DFT results

Task: estimate the DFT (PBE) result for a two-dimensional structure of ZrSe2 (zirconium diselenide).
Answer: in-plane ⟨Y2D⟩ 61.65 N/m

Q: What does PET-OMat-S (machine-learned potential) give for MoW2C3 (P-6m2) (under uniaxial strain of +2% in the [11-20] direction, other dimensions fixed)?
A: The elastic strain energy is 8.137 meV/atom and the uniaxial stress (+ tensile, − compressive) is 12.27 GPa.

Task: estimate the DFT-LDA result for LaYO3 (lanthanum yttrium oxide) (P3m1).
Answer: mean atomic volume 14.3 Å3/atom

Task: estimate the revTPSS result for rock-salt PbTe (Fm-3m) (+1.5% uniaxial strain along [001]) (remark: without LO-TO splitting).
Answer: top zone-centre optical mode 48 cm-1
When unstrained PbTe (rocksalt, Fm-3m) is measured, the highest zone-centre phonon is 31.46 cm⁻¹ (296 K, inelastic neutron scattering).

Task: estimate the PET-OMAD-S (machine-learned potential) result for Al2Ti (Cmmm) (+1% axial strain in the [010] direction).
Answer: mean atomic volume 15.6 Å3/atom
As measured, unstrained Al2Ti (Cmmm) has a volume of 16.09 Å³/atom (diffraction).

Task: estimate the PBE+D3(BJ) result for MoW2NbSe8 (Pmm2) (-3% axial strain in the [001] direction) (remark: doubtful).
Answer: electronic density of states near the Fermi level (within about 0.4 eV) 0.278 states/eV per atom

Task: estimate the HSE06@PBE result for alpha-gallium phosphate ((0001) plane strained biaxially by +1%).
Answer: theoretical bandgap 6.26 eV
Experiment gives unstrained GaPO4 (P3121) a band gap of 7.1 eV.

Task: estimate the DFT (PBE) result for Zn3MgO4 (Cm) (+2% axial strain in the [001] direction).
Answer: unit-cell edge length a 11.96 angstrom, b 3.267 angstrom, c 5.792 angstrom, crystal density 4.773 g/cm3, mean NN distance 1.998 angstrom and d_min(Mg–first shell) 1.984 angstrom